DFT results

| Crystal | Symmetry | Case | Functional | Remark | Result | measured |
|---|---|---|---|---|---|---|
| SnCu2S3 | Cm | atomic ordering with Cm symmetry | SevenNet-l3i5 (machine-learned potential) | - | shear modulus (Hill average) 17.08 GPa; Young's modulus (Hill average) 47.15 GPa; highest zone-centre vibration of the computed cell 306.1 cm⁻¹; energy relative to the Cc order 50.64 meV/atom; Poisson's ratio (Hill average) 0.380; longitudinal speed of sound in a polycrystal 4.388 km/s | SnCu2S3 (phase not stated): longitudinal speed of sound 4.95 km/s (298 K, ultrasonic) |
| AlGa3In2N6 | P3m1 | - | SevenNet-0+D3(BJ) (machine-learned potential) | - | shear modulus (Hill average) 73.09 GPa; Young's modulus (Hill average) 191.6 GPa; elastic constant C11 268.0 GPa; elastic constant C12 125.0 GPa; elastic constant C13 104.6 GPa; elastic constant C33 317.0 GPa | - |
| GaBP2 | R3m | - | PET-MAD-S 1.6 (machine-learned potential) | - | shear modulus (Hill average) 81.06 GPa; Young's modulus (Hill average) 196.7 GPa; elastic constant C11 218.7 GPa; elastic constant C12 53.23 GPa; elastic constant C13 52.53 GPa; elastic constant C33 280.6 GPa | - |
| ZrNbGeSi | R3m | - | PET-OMat-S (machine-learned potential) | - | shear modulus (Hill average) 46.02 GPa; Young's modulus (Hill average) 123.1 GPa; elastic constant C11 185.6 GPa; elastic constant C12 78.24 GPa; elastic constant C13 112.5 GPa; elastic constant C33 161.6 GPa | - |
| PbHgRu4 | P-6m2 | - | MACE-MPA-0 (machine-learned potential) | - | shear modulus (Hill average) 39.70 GPa; Young's modulus (Hill average) 111.3 GPa; elastic constant C11 255.1 GPa; elastic constant C12 188.2 GPa; elastic constant C13 109.7 GPa; elastic constant C33 382.3 GPa | - |
| hexagonal close-packed Ru | - | 4 GPa | GFN1-xTB (tight binding) | - | shear modulus (Hill average) 158.3 GPa; Young's modulus (Hill average) 389.0 GPa; elastic constant C11 452.7 GPa; elastic constant C12 129.8 GPa; elastic constant C13 118.7 GPa; elastic constant C33 511.7 GPa | Ru (P63/mmc) at ambient pressure: Young's modulus 414 GPa (static), C11 563 GPa; Ru (hcp, P63/mmc) at ambient pressure: shear modulus 173 GPa (298 K, annealed), C12 188 GPa (300 K), C13 168.2 GPa (single crystal, 298 K, adiabatic); Ru (hexagonal, P63/mmc) at ambient pressure: C33 624 GPa (single crystal, 298 K) |
| KMgF3 | Pm-3m | on the lattice of KMnF3 | PBE | - | shear modulus (Hill average) 28.67 GPa; Young's modulus (Hill average) 67.69 GPa; elastic constant C11 63.43 GPa; elastic constant C12 21.30 GPa; elastic constant C44 35.24 GPa; Poisson's ratio (Hill average) 0.181 | unstrained KMgF3 (cubic perovskite, Pm-3m): Poisson's ratio 0.234 (298 K, Hill average of single-crystal elastic constants, ultrasonic pulse); unstrained KMgF3 (perovskite, Pm-3m): shear modulus 48.75 GPa (single crystal, 293 K, Hill average of single-crystal constants, ultrasonic pulse) |
| ZnO | R-3m | on the lattice of NiO | AM05 | - | shear modulus (Hill average) 112.3 GPa; Young's modulus (Hill average) 300.1 GPa; elastic constant C11 440.5 GPa; elastic constant C12 221.6 GPa; elastic constant C13 250.3 GPa; elastic constant C33 422.9 GPa | unstrained ZnO (P63mc): shear modulus 45.5 GPa (single crystal, 298 K); unstrained ZnO (hexagonal, P63mc): Young's modulus 122 GPa (polycrystal, 293 K) |
| AlAgCl4 | P-42c | - | PET-OMat-S (machine-learned potential) | - | shear modulus (Hill average) 2.44 GPa; Young's modulus (Hill average) 6.61 GPa; elastic constant C11 10.12 GPa; elastic constant C12 3.84 GPa; elastic constant C13 8.00 GPa; elastic constant C33 13.92 GPa | - |
| SnSi3 | P-4m2 | - | LAK | - | shear modulus (Hill average) 56.39 GPa; Young's modulus (Hill average) 136.0 GPa; elastic constant C11 159.8 GPa; elastic constant C12 21.99 GPa; elastic constant C13 48.12 GPa | - |
| Cu5AuSn2 | Amm2 | - | PET-OMat-S (machine-learned potential) | - | shear modulus (Hill average) 27.40 GPa; Young's modulus (Hill average) 75.37 GPa | - |
| Ge2S3Se | P3m1 | - | SevenNet-l3i5+D3(BJ) (machine-learned potential) | - | shear modulus (Hill average) 18.81 GPa; Young's modulus (Hill average) 48.49 GPa; elastic constant C11 123.4 GPa; elastic constant C12 43.91 GPa; elastic constant C13 12.89 GPa; elastic constant C33 34.99 GPa | - |
| Mg2CaAs2 | P-3m1 | - | MACE-MPA-0+D3(BJ) (machine-learned potential) | - | shear modulus (Hill average) 37.81 GPa; Young's modulus (Hill average) 93.35 GPa; elastic constant C11 111.2 GPa; elastic constant C12 43.51 GPa; elastic constant C13 30.80 GPa; elastic constant C33 97.85 GPa | - |
| NaMnF3 | Pm-3m | - | PBE | not the ground state | shear modulus (Hill average) 21.48 GPa; Young's modulus (Hill average) 57.92 GPa; elastic constant C11 112.6 GPa; elastic constant C12 39.15 GPa; elastic constant C44 14.77 GPa; largest spin moment on one atom 4.170 μB | - |
| MoWTaN3 | P-6m2 | - | PET-OMAD-S (machine-learned potential) | - | shear modulus (Hill average) 146.5 GPa; Young's modulus (Hill average) 383.9 GPa; elastic constant C11 534.2 GPa; elastic constant C12 202.7 GPa; elastic constant C13 237.0 GPa; elastic constant C33 620.6 GPa | - |
| TiSiC2 | P63mc | - | PBEsol | - | shear modulus (Hill average) 76.21 GPa; Young's modulus (Hill average) 201.3 GPa; elastic constant C11 343.9 GPa; elastic constant C12 125.2 GPa; elastic constant C13 129.9 GPa | - |
| TaVO4 | Pmn21 | - | SevenNet-0 (machine-learned potential) | - | shear modulus (Hill average) 55.53 GPa; Young's modulus (Hill average) 145.8 GPa; Poisson's ratio (Hill average) 0.312; longitudinal speed of sound in a polycrystal 5.392 km/s; transverse speed of sound in a polycrystal 2.817 km/s; elastic Debye temperature 413.2 K | - |
| GaP | F-43m | fixed InP cell | LDA | - | shear modulus (Hill average) 37.91 GPa; Young's modulus (Hill average) 73.18 GPa; elastic constant C11 67.58 GPa; elastic constant C12 0.42 GPa; elastic constant C44 41.10 GPa; Poisson's ratio (Hill average) -0.035 | unstrained GaP (zincblende, F-43m): shear modulus 58 GPa (isotropic polycrystal average), Young's modulus 142.9 GPa (isotropic polycrystal average), Poisson's ratio 0.307 |
| MnCaSbBr | Pmm2 | - | MACE-MPA-0 (machine-learned potential) | not the ground state | shear modulus (Hill average) 12.89 GPa; Young's modulus (Hill average) 34.45 GPa; Poisson's ratio (Hill average) 0.336; longitudinal speed of sound in a polycrystal 3.537 km/s; transverse speed of sound in a polycrystal 1.757 km/s; elastic Debye temperature 190.0 K | - |
| PbAlS2F | P4/mmm | - | PBEsol | - | shear modulus (Hill average) 59.72 GPa; Young's modulus (Hill average) 147.8 GPa; elastic constant C11 166.3 GPa; elastic constant C12 65.32 GPa; elastic constant C13 45.62 GPa | - |
| Ta2YLaO8 | C2 | - | SevenNet-0 (machine-learned potential) | - | shear modulus (Hill average) 55.65 GPa; Young's modulus (Hill average) 146.5 GPa | - |
| SnInLiO4 | Pmc21 | - | SevenNet-l3i5 (machine-learned potential) | - | shear modulus (Hill average) 51.87 GPa; Young's modulus (Hill average) 132.7 GPa; Poisson's ratio (Hill average) 0.279; longitudinal speed of sound in a polycrystal 5.435 km/s; transverse speed of sound in a polycrystal 3.010 km/s; elastic Debye temperature 428.9 K | - |
| CdPb5Te6 | C2/m | - | PET-MAD-S 1.6 (machine-learned potential) | - | shear modulus (Hill average) 18.61 GPa; Young's modulus (Hill average) 48.19 GPa; Poisson's ratio (Hill average) 0.295; longitudinal speed of sound in a polycrystal 2.861 km/s; transverse speed of sound in a polycrystal 1.543 km/s; elastic Debye temperature 158.5 K | - |
| Co4Ir | I4/mmm | - | MACE-MPA-0 (machine-learned potential) | - | shear modulus (Hill average) 118.1 GPa; Young's modulus (Hill average) 301.3 GPa; elastic constant C11 405.5 GPa; elastic constant C12 96.42 GPa; elastic constant C13 179.0 GPa; elastic constant C33 299.6 GPa | - |
| InGa2AuSb4 | Pmm2 | - | PET-OMat-S (machine-learned potential) | - | shear modulus (Hill average) 12.58 GPa; Young's modulus (Hill average) 34.38 GPa; Poisson's ratio (Hill average) 0.366; longitudinal speed of sound in a polycrystal 3.106 km/s; transverse speed of sound in a polycrystal 1.427 km/s; elastic Debye temperature 151.5 K | - |
| Ta2LiNaO6 | Pmm2 | - | SevenNet-0+D3(BJ) (machine-learned potential) | - | shear modulus (Hill average) 74.63 GPa; Young's modulus (Hill average) 194.9 GPa; Poisson's ratio (Hill average) 0.306; longitudinal speed of sound in a polycrystal 6.410 km/s; transverse speed of sound in a polycrystal 3.391 km/s; elastic Debye temperature 486.5 K | - |
| GaIn2P3 | I-4m2 | - | PET-MAD-S 1.6 (machine-learned potential) | - | shear modulus (Hill average) 37.25 GPa; Young's modulus (Hill average) 94.65 GPa; elastic constant C11 124.8 GPa; elastic constant C12 27.41 GPa; elastic constant C13 52.59 GPa; elastic constant C33 104.2 GPa | - |
| PbAs2O6 | P-31m | - | vdW-DF | - | shear modulus (Hill average) 46.74 GPa; Young's modulus (Hill average) 120.7 GPa; elastic constant C11 213.9 GPa; elastic constant C12 85.65 GPa; elastic constant C13 50.02 GPa | - |
| W2MoTa | P2/m | - | SevenNet-0 (machine-learned potential) | - | shear modulus (Hill average) 44.12 GPa; Young's modulus (Hill average) 125.3 GPa; Poisson's ratio (Hill average) 0.420; longitudinal speed of sound in a polycrystal 4.460 km/s; transverse speed of sound in a polycrystal 1.655 km/s; elastic Debye temperature 219.2 K | - |
| InB2AlN4 | P3m1 | - | MACE-MPA-0 (machine-learned potential) | - | shear modulus (Hill average) 69.32 GPa; Young's modulus (Hill average) 187.6 GPa; elastic constant C11 310.4 GPa; elastic constant C12 151.8 GPa; elastic constant C13 130.8 GPa; elastic constant C33 495.0 GPa | - |
| ZnB2ZrO6 | R-3 | - | MACE-MPA-0 (machine-learned potential) | - | shear modulus (Hill average) 61.04 GPa; Young's modulus (Hill average) 159.3 GPa; elastic constant C11 288.1 GPa; elastic constant C12 114.7 GPa; elastic constant C13 80.52 GPa; elastic constant C33 162.4 GPa | - |
| Ga4TeSe2S | P3m1 | - | MACE-MPA-0+D3(BJ) (machine-learned potential) | - | shear modulus (Hill average) 19.12 GPa; Young's modulus (Hill average) 48.16 GPa; elastic constant C11 75.68 GPa; elastic constant C12 22.72 GPa; elastic constant C13 16.13 GPa; elastic constant C33 48.10 GPa | - |